Simulation summary

β-quartz SiO₂ by DFT (r2SCAN) → volume 14 Å³ per atom [measured: volume = 13.23 Å³/atom (diffraction)]
half-Heusler PtTiGe (F4̄3m, No. 216), cobalt atom occupying a platinum lattice site (Co_Pt), 1/8 substitution by DFT-PBEsol (remark: doubtful: it includes the strain energy of another functional's geometry) → substitution energy 1.1 eV
GeSnSi2O8 (Immm) by DFT (r2SCAN) → hole mass (harmonic mean over directions) 1.387 m_e
Sn₂Si₇Ge (Cm, No. 8) by DFT (LDA) (remark: doubtful: it includes the strain energy of another functional's geometry) → energy of formation 0.1 eV per atom
Al2NP (P3m1), Si substituting for Al (4-fold site), under -2% of biaxial strain in the (0001) plane (on the ordered crystal's own axes), 1 in 18 by mBJ (remark: doubtful) → net spin moment of the cell 0.000 μB, largest spin moment on one atom 0.000 μB
BiSnSbTe₄ (R3m, No. 160), neutral antimony-site vacancy (V_Sb), 28-atom simulation cell by rev-vdW-DF2 → mean outward shift of the defect site's first shell of neighbours -0.012 Å, largest shift of a host atom 0.199 Å
HfZrTi2Si8 (Amm2) by DFT-PBEsol → density of states within about 0.4 eV of the Fermi level 0.274 states/eV per atom
AlIn₂As₃ (I4̄m2, No. 119) by DFT-PBE → energy of formation -0.3 eV per atom